First-principles data

formula & space group & case & experiment & method & remark & calculated energy gap [eV] \\
\hline
monoclinic Hf$_2$S$_3$Se & Pm & - & - & DFT-LDA & - & 0.67 \\
GeSi8C & R3m & +0.5% biaxial strain in the (10-10) plane & - & r2SCAN meta-GGA & - & 0.00 \\
orthorhombic InZn$_2$LaMg & F222 & - & - & HSE06 hybrid DFT & - & 0.00 \\
NiSi & Pmmn & +3% shear strain between [010] and [100] & unstrained NiSi (Pnma): band gap = 0 eV (a metal, no gap) & HSE06 hybrid DFT & - & 0.00 \\
tetragonal PbTiO3 & P4mm & +1.5% uniaxial strain along [110], other dimensions held & - & HSE06 hybrid DFT & - & 3.00 \\
orthorhombic Nb$_4$AsP$_3$ & Pmm2 & -4.5% biaxial strain parallel to (001), zero out-of-plane strain & - & DFT (PBEsol) & - & 0.00 \\
cubic BeO & Pm$\bar{3}$n & - & BeO (P63mc): band gap = 10.6 eV & HSE06 hybrid DFT & - & 7.04 \\
In4BiSb3 & P-43m & +2.4% uniaxial strain along [001] & - & CAM-B3LYP & doubtful: the cell may not be fully relaxed & 1.58 \\
tetragonal Zn$_2$TiSb & I$\bar{4}$m2 & using the ZrZn$_2$Sb cell parameters & - & DFT (PBEsol) & - & 0.00 \\
NbIrP & P-62m & on the lattice of ZrIrP & - & HSE06 hybrid DFT & - & 0.00 \\
NbMoSSe3 & P3m1 & - & - & r2SCAN+rVV10 & - & 0.00 \\
orthorhombic PtTa & Cmcm & ε$_{biax}$ = +3% in the (010) plane & unstrained PtTa (phase not stated): band gap = 0 eV (a metal, no gap) & HSE06 hybrid DFT & - & 0.00 \\
Zn₆SSeTe₄ & P3m1, no. 156 & - & - & MN15 & - & 2.71 \\
2H-WTe$_2$ & P6$_3$/mmc & - & WTe2 (1T', 6-layer polytype): band gap = 0.06 eV (quantum spin Hall monolayer on bilayer graphene/6H-SiC, ARPES) & GW (G0W0 from HSE06) & - & 1.30 \\
cubic HgRb$_2$Te & Fm$\bar{3}$m & using the K$_2$HgTe cell parameters & - & DSH & - & 2.89 \\
hexagonal InLaO$_3$ & P6$_3$/mmc & [11$\bar{2}$0] axis strained uniaxially by -3% & - & DFT-LDA & - & 2.26 \\
rhombohedral CoHfGe$_2$Si$_2$ & R3m & - & - & HSE06 hybrid DFT & - & 0.00 \\
AgYPd2 & P4/mmm & - & - & DFT (PBEsol) & - & 0.00 \\
HfO2 & Pca21 & -1% biaxial strain in the (100) plane & unstrained HfO2 (monoclinic, P21/c): band gap = 5.7 eV & r2SCAN meta-GGA & - & 5.01 \\
orthorhombic AgScBaS$_2$Se & Cmcm & under 1 GPa pressure & - & optB88-vdW & - & 1.09 \\
hexagonal Ag$_3$CaB & P$\bar{6}$m2 & using the CaPt$_3$B cell parameters & - & DFT (PBEsol) & - & 0.00 \\
SnHg4Se2Te3 & R3m & on the lattice of SnPb4Se2Te3 & - & HSE06 hybrid DFT & - & 0.00 \\
tetragonal GaInN$_2$ & P$\bar{4}$m2 & ε$_{biax}$ = -1% in the (100) plane & In0.5Ga0.5N (alloy, wurtzite, P63mc): band gap = 1.75 eV (film, 295 K, optical absorption) & SCAN0 & - & 2.26 \\
Pt2AgCu5 & P4/mmm & - & - & HISS+SOC & - & 0.00 \\
MgHfPd2 & Fm-3m & - & - & PBEsol+DMFT & - & 0.00 \\
Hf2NbRu2Cu & P4mm & - & - & HSE06 hybrid DFT & - & 0.00 \\
triclinic GaAsSSe$_3$ & P1 & - & - & DFT-LDA & - & 0.44 \\
rhombohedral ZnPb$_4$SSe$_4$ & R3m & - & - & PBEsol+U & - & 0.65 \\
monoclinic TiZrPb$_2$O$_6$ & Pm & - & - & r2SCAN meta-GGA & - & 3.29 \\
AlNbO4 & I-4m2 & - & - & DFT (PBEsol) & doubtful: it relaxed to a cell whose proportions differ from the given one's by over 8% & 1.77 \\
orthorhombic BiInO$_4$ & Cmmm & +1.5% biaxial strain parallel to (001), zero out-of-plane strain & - & HSE06 hybrid DFT & - & 0.76 \\
orthorhombic CuRh$_2$W & Pmmm & - & - & optB88-vdW & - & 0.00 \\